He2CoFeF6 [P4/mmm] by r2SCAN+U => net magnetic moment 0.00 μB/atom
rocksalt FeO by r2SCAN (remark: the magnetic order is undecided) => largest atomic moment 3.52 μB, magnetisation 2.41 T, size of the spin polarisation at Fermi level 100 %, lead of parallel spins over the best other order 2.7 meV per magnetic atom; vs lab value: ordered moment = 4.03 μB (for Fe, for the composition Fe₀.₉₉O, at 8 K, by neutron diffraction, on a powder)
C15 LaPt2 [Fd-3m], compare: elements by PBEsol => volume in PBEsol 19.39 Å³ per atom, formation energy in PBEsol -1.072 eV per atom; vs lab value: volume = 19.43 Å³/atom (diffraction)
Sm2Au9In3 [P-4m2] by r2SCAN (remark: 4f moments left out) => net magnetic moment 0.00 μB/atom
Th2USb2As3 [P4/nmm] by the learned potential PET-OMATPES, at its own relaxed structure and not DFT's => volume in a learned potential, at its own relaxed structure 26.67 Å³ per atom, formation energy in a learned potential, at its own relaxed structures -1.164 eV per atom, energy above rivals in a learned potential, at its own relaxed structures 8 meV per atom
LiMoF4 [Pbcn] by r2SCAN+U => density 4.32 g/cm³, energy above competing phases -10 meV/atom
K2NaScP2 [Ibam] by r2SCAN => formation energy -0.90 eV/atom
KCr2SbO6 [P6_322] by r2SCAN => net magnetic moment 0.00 μB/atom
MnV2O5 [P-1] by PBE+U => volume 12.7 Å³/atom
sphene (CaTiSiO5) [C2/c] by PBE => formation energy -3.04 eV/atom; vs lab value: CaTiSiO5 (sphene): formation enthalpy = -621.95 kcal/mol (298 K)
NaAlTe2 [P3_121] by HSEsol => net magnetic moment 0.00 μB/atom
ZnF2 [P-3m1] by r2SCAN+U+rVV10 => density 4.86 g/cm³; vs lab value: ZnF2 (tetragonal, P42/mnm): density = 4.95 g/cm³
ZnMnF6 [R-3] by PBE => largest atomic moment 2.39 μB, magnetisation 0.34 T, lead of parallel spins over the best other order 1 meV per magnetic atom; vs lab value: saturation moment per atom = 0.359 μB (LiSbF6 type, 4.2 K, magnetization vs 1/H)
Cs2Zn3Nb2S9 [P1] by evGW0 from r2SCAN => least direct gap by evGW0 3.77 eV
NaLiGeF6 [P312] by r2SCANh => volume 11.7 Å³/atom
VO2 [C2/m] by r2SCAN+U => density 3.35 g/cm³, energy above competing phases 93 meV/atom; vs lab value: VO2 (P21/c): density = 4.654 g/cm³
β-brass (CuZn) [Pm-3m], (110) surface by r2SCAN => work function 4.78 eV
AuTl2As [Cmcm] by r2SCAN+rVV10 => bulk modulus 31 GPa
cryolite-type Na3ScF6 by r2SCAN => volume 12.9 Å³/atom; vs lab value: volume = 13.20 Å³/atom (diffraction)
WSF4 [Pca2_1] by r2SCAN+U+rVV10 => density 4.67 g/cm³, energy above competing phases 45 meV/atom
Cs2Ni2PdS4 [Fmmm] by HSE06 => computed band gap 2.30 eV
PrAgS2 [P-42_1m] by HSE06 (remark: 4f levels left out) => computed least direct gap 2.15 eV
TiCoSi [Pnma], no spin by r2SCAN => shear modulus 114 GPa, Young's modulus 286 GPa
pyrite-type PtP2 by r2SCAN => bulk modulus 192 GPa
SrNi3Pd2Sb3 [Cmcm] by r2SCAN => formation energy -0.47 eV/atom
CsClF2 [R-3m] by r2SCAN+rVV10 => net magnetic moment 0.00 μB/atom
LaCe3N [Pm-3m] by PBE => density 7.77 g/cm³, energy above competing phases 87 meV/atom, cohesive energy 5.03 eV/atom, states at Fermi level 1.84 per eV per atom
Li5CN3 [R32] by r2SCAN => formation energy -0.47 eV/atom
Ge2H6BrCl [Cm] by HSE06 => computed band gap 5.60 eV
NbWS [P4/nmm] by r2SCAN+rVV10 => density 10.40 g/cm³, cohesive energy 6.67 eV/atom, states at Fermi level 0.551 per eV per atom
double perovskite Ca2FeWO6 [P21/c] by r2SCAN => density 5.94 g/cm³, energy above competing phases 22 meV/atom, cohesive energy 6.05 eV/atom, states at Fermi level 0.10 per eV per atom
CsCuHgTe2 [I-4m2] by r2SCAN => net magnetic moment 0.00 μB/atom